DFT results

Formula	Space group	Theory	Result	measured
WOBr4	I4	r²SCAN and r²SCAN+rVV10	ordinary index of refraction no (E ⊥ c) 2.540; refractive index nc (E ∥ c) 2.312	-
dittmarite-type KMgPO₄·H₂O	-	r²SCAN	n (E ∥ a) 1.563; refractive index nb (E ∥ b) 1.543; refractive index nc (E ∥ c) 1.573	-
AgSm₃SiS₇	P6₃	r²SCAN	ordinary index of refraction no (E ⊥ c) 2.626; refractive index nc (E ∥ c) 2.595	-
BaGeB₂Se₆	P1	r²SCAN	n for E ∥ (θ = 68° from z, φ = 163° from x) 2.535; n for E ∥ (θ = 79° from z, φ = −103° from x) 2.574; n for E ∥ (θ = 25° from z, φ = 12° from x) 2.715	-
2H-MoSeS	-	r²SCAN	ordinary index of refraction no (E ⊥ c) 3.930; refractive index nc (E ∥ c) 2.522	-
BaB₁₂H₁₂	P31c	r²SCAN	ordinary index of refraction no (E ⊥ c) 1.677; refractive index nc (E ∥ c) 1.684	-
Ga₂Ca₃Ge₄O₁₄	C2	r²SCAN	n for E ∥ (θ = 88° from z, φ = 180° from x) 1.812; refractive index nb (E ∥ b) 1.814; n for E ∥ (θ = 2° from z, φ = 0° from x) 1.841	Ga2Ca3Ge4O14 (P321): refractive index 1.8239 (at 589 nm, greatest principal value)
CdGeN2	I-42d	r²SCAN	ordinary index of refraction no (E ⊥ c) 2.514; refractive index nc (E ∥ c) 2.493	-
La3AuSnS7	P63	r²SCAN	ordinary index of refraction no (E ⊥ c) 2.671; refractive index nc (E ∥ c) 2.632	-
NaAgN₂O₄	Fdd2	r²SCAN	n (E ∥ a) 1.502; refractive index nb (E ∥ b) 1.828; refractive index nc (E ∥ c) 1.692	-
CdBa₂As₂	Cmc2₁	r²SCAN and r²SCAN+rVV10	n (E ∥ a) 3.106; refractive index nb (E ∥ b) 3.046; refractive index nc (E ∥ c) 3.062	-
PdBa₄P₂	I4̄2d	r²SCAN	ordinary index of refraction no (E ⊥ c) 3.107; refractive index nc (E ∥ c) 3.739	-
GaSiPS	P3m1	r²SCAN	ordinary index of refraction no (E ⊥ c) 2.819; refractive index nc (E ∥ c) 2.331	-
KCa₂(HPO₄)(H₂PO₄)₃·2H₂O	P1	r²SCAN	n for E ∥ (θ = 65° from z, φ = −108° from x) 1.533; n for E ∥ (θ = 45° from z, φ = 134° from x) 1.545; n for E ∥ (θ = 55° from z, φ = 1° from x) 1.556	-
Ag₂TeSeS₂	Cc	r²SCAN	n for E ∥ (θ = 4° from z, φ = 180° from x) 2.984; n for E ∥ (θ = 86° from z, φ = 0° from x) 3.191; refractive index nb (E ∥ b) 3.192	-
Ag2CdSiTe2Se2	C2	r²SCAN	n for E ∥ (θ = 53° from z, φ = 180° from x) 2.813; refractive index nb (E ∥ b) 2.864; n for E ∥ (θ = 37° from z, φ = 0° from x) 2.934	-
InAgGeS₄	I4̄	r²SCAN	ordinary index of refraction no (E ⊥ c) 2.399; refractive index nc (E ∥ c) 2.398	-
KP	P2₁2₁2₁	r²SCAN	n (E ∥ a) 2.798; refractive index nb (E ∥ b) 2.162; refractive index nc (E ∥ c) 2.151	-
AgBiMo2O8	I-4m2	r²SCAN	ordinary index of refraction no (E ⊥ c) 2.059; refractive index nc (E ∥ c) 2.255	-
Be₂Ge₂AsP₃	C2	r²SCAN	n for E ∥ (θ = 24° from z, φ = 0° from x) 3.130; refractive index nb (E ∥ b) 3.159; n for E ∥ (θ = 66° from z, φ = 180° from x) 3.176	-
ScAs3O9	Cc	r²SCAN	n for E ∥ (θ = 20° from z, φ = 0° from x) 1.720; refractive index nb (E ∥ b) 1.735; n for E ∥ (θ = 70° from z, φ = 180° from x) 1.750	-
PtAgPS₂	Cmc2₁	r²SCAN	n (E ∥ a) 3.863; refractive index nb (E ∥ b) 3.588; refractive index nc (E ∥ c) 3.768	-
Mo₂SeS₃	P6̄m2	r²SCAN	ordinary index of refraction no (E ⊥ c) 3.893; refractive index nc (E ∥ c) 2.463	-
ZrCu₄Te₄	I4̄2m	r²SCAN and r²SCAN+rVV10	ordinary index of refraction no (E ⊥ c) 3.202; refractive index nc (E ∥ c) 3.249	-
V₂SrF₁₂	P4̄m2	r²SCAN	ordinary index of refraction no (E ⊥ c) 1.527; refractive index nc (E ∥ c) 1.514	-
r-BN	R3m	r²SCAN and r²SCAN+rVV10	ordinary index of refraction no (E ⊥ c) 2.121; refractive index nc (E ∥ c) 1.636	BN (P63/mmc): refractive index 1.5333 (single crystal, at 1000 nm, along c, imaging spectroscopic ellipsometry); BN (phase not stated): refractive index 2.16 (in the basal plane, at 540-3540 GHz)
SrB₅O₇F₃	Cmc2₁	r²SCAN	n (E ∥ a) 1.560; refractive index nb (E ∥ b) 1.462; refractive index nc (E ∥ c) 1.540	-
In2S3	Cm	r²SCAN and r²SCAN+rVV10	n for E ∥ (θ = 1° from z, φ = 180° from x) 2.467; n (E ∥ a) 2.675; refractive index nb (E ∥ b) 2.704	In2S3 (γ, P-3m1): refractive index 2.84 (300 K, Sb-doped)
Al₂MgSe₄	I4̄2m	r²SCAN and r²SCAN+rVV10	ordinary index of refraction no (E ⊥ c) 2.262; refractive index nc (E ∥ c) 2.189	-
Ga₂Te₂Se	Cc	r²SCAN and r²SCAN+rVV10	n for E ∥ (θ = 85° from z, φ = 180° from x) 2.873; refractive index nb (E ∥ b) 2.916; n for E ∥ (θ = 5° from z, φ = 0° from x) 3.027	-
ZnO	P6₃mc	r²SCAN	ordinary index of refraction no (E ⊥ c) 2.113; refractive index nc (E ∥ c) 2.116	ZnO (wurtzite, P63mc): refractive index 2 (single crystal, at 600 nm, in the basal plane); ZnO (zincite, P63mc): refractive index 2.029 (at 589 nm, along c)
CaIn2As2O7	R32	r²SCAN	ordinary index of refraction no (E ⊥ c) 1.841; refractive index nc (E ∥ c) 1.733	-